formula	symmetry	functional	volume [Å³ per atom]	measured
Th3RuPt2Al3	P-62m, #189	r2SCAN	21.1	-
αII-vanadium oxyphosphate	-	r2SCAN+rVV10	10.9	VO(PO4) (Pnma): volume 11.87 Å³/atom (diffraction)
W2TcBe3	P6_3/mmc, #194	r2SCAN	11.8	-
KGa2F7	I4/mmm	r2SCAN	11.3	-
FrTlY2Te4	P2/m, #10	r2SCAN+rVV10	37.6	-
MnGeF8	Imm2, #44	r2SCAN	11.2	-
Li2BeC	P4/nmm, #129	r2SCAN	7.4	-
KLi2Bi	Pmmn	r2SCAN	29.1	-